{"formula": "Al2YScO6", "sg": "P-3m1", "xc": "PBE", "volume per atom [Å³/atom]": 11}
{"formula": "AuCu2", "sg": "I4/mmm", "case": "+1% uniaxial strain along [110]", "xc": "PBE", "D(E) averaged from about 0.2 eV below to about 0.2 eV above EF [states/eV per atom]": 0.303, "average vF [10⁵ m/s]": 10.42, "total energy per atom referenced to zero strain [meV/atom]": 0.451, "uniaxial tensile stress (negative in compression) [GPa]": 1.004}
{"formula": "δ′-NbN", "sg": "P63/mmc", "case": "started as NiAs type", "experimental value": "NbN (hexagonal epsilon-NbN, P63/mmc): Poisson's ratio = 0.272 (ceramic, 300 K, ultrasonic interferometry), longitudinal speed of sound = 8.77 km/s (ceramic, 300 K, ultrasonic interferometry), transverse speed of sound = 4.91 km/s (ceramic, 300 K, ultrasonic interferometry), Debye temperature = 738 K (ceramic, 300 K, from elastic constants, ultrasonic interferometry)", "xc": "PET-MAD-S 1.6 (machine-learned potential)", "c44 [GPa]": 286.4, "ΔE relative to P63/mmc [meV/atom]": 184.2, "Poisson's ratio from the Hill-averaged bulk and shear moduli": 0.189, "longitudinal sound velocity vl (polycrystalline) [km s⁻¹]": 8.324, "polycrystalline transverse sound velocity [km s⁻¹]": 5.157, "Debye temperature ΘD from the average sound velocity [K]": 764.2}
{"formula": "GeSb2Te4", "case": "sheet, constrained to the SnSb2Te4 lattice", "xc": "HSE06", "remark": "doubtful: the step to a band edge, which was taken from another method's bands, may not hold here", "computed lowest direct bandgap [eV]": 1.043}
{"formula": "ordered Cs0.5Rb0.5PbI3", "sg": "P4/mmm", "xc": "PBEsol", "formation enthalpy [eV/atom]": -1.1}
{"formula": "L12 MnNi3", "xc": "SevenNet-0 (machine-learned potential)", "formation enthalpy [eV/atom]": -0.1}
{"formula": "ordered ZnS0.8Te0.2", "sg": "I-4m2", "case": "ε_biax = -3% in the (001) plane", "xc": "Stillinger-Weber (force field)", "total energy per atom referenced to zero strain [meV/atom]": 14.70, "average in-plane stress (σxx + σyy)/2 (tensile > 0) [GPa]": -3.388}
{"formula": "NbPb2LuO6", "sg": "P4/mmm", "xc": "PBE", "volume per atom [Å³/atom]": 15}